| Formula | Symmetry | Theory | Result | experiment |
|---|---|---|---|---|
| Cd2Ga2Se5 | P21 | HSE06 | calculated least direct gap 2.21 eV; calculated band gap with spin-orbit coupling 2.08 eV | - |
| CaMnSe2 | R-3m | HSE06 | calculated least direct gap 2.92 eV; calculated band gap with spin-orbit coupling 2.79 eV | - |
| low-temperature trivanadium pentoxide | - | HSE06 | calculated least direct gap 2.03 eV; density 4.73 g/cm³; energy above competing phases -8 meV/atom | optical gap 0.62 eV (298 K), density 4.76 g/cm³ (Magnéli phase) |
| BeAl2SiN4 | I-42m | HSE06 | calculated least direct gap 4.69 eV; density 3.26 g/cm³; energy above competing phases 53 meV/atom | - |
| colquiriite-type LiCaFeF6 | - | r²SCANh | calculated least direct gap 4.59 eV; density 3.27 g/cm³; energy above competing phases -5 meV/atom | - |
| CuAl3As2Se2 | P-4m2 | HSE06 | calculated least direct gap 2.03 eV; calculated band gap with spin-orbit coupling 1.97 eV | - |
| Ca2CdP2 | Cmc2_1 | HSE06 | calculated least direct gap 2.05 eV; calculated band gap with spin-orbit coupling 2.01 eV | optical gap 1.98 eV (at an unstated temperature, by optical measurements) |
| cubic strontium chloride | - | HSE06 | calculated least direct gap 6.83 eV | band gap 7.5 eV (Cl K and L2) |
| Fe9Ga7O24 | P1 | HSE06 | calculated least direct gap 3.63 eV | - |
| LiSbSe2 | R-3m | HSE06 | calculated least direct gap 1.11 eV | - |
| Na2Sc2Sb2O | I4/mmm | HSE06 | calculated least direct gap 0.15 eV | - |
| α-potassium alanate | - | HSE06 | calculated least direct gap 6.22 eV | - |
| Li2PbO3 | C2/c | HSE06 | calculated least direct gap 2.48 eV | - |
| AgGeF6 | P-1 | HSE06 | calculated least direct gap 3.09 eV | - |
| SrYScTe4 | P2/m | HSE06 | calculated least direct gap 1.02 eV; calculated band gap with spin-orbit coupling 0.73 eV | - |
| BiMgO3 | R3 | HSE06 | calculated least direct gap 2.63 eV | - |